DFT results

BaPdI4O12 in P1, triclinic; SCAN; unit cell dimension a 5.794 angstrom; b 7.336 angstrom; unit-cell parameter c 8.040 angstrom; lattice angle α 105.32 deg; lattice angle β 94.04 deg; interaxial angle gamma 112.80 deg
InBiBa2Se5 in Cmc21, orthorhombic; rev-vdW-DF2; unit cell dimension a 4.341 angstrom; b 19.143 angstrom; unit-cell parameter c 13.185 angstrom [experimental value: a = 4.328, b = 19.117, c = 13.181 Å (293 K, diffraction, on the paper's own axes)]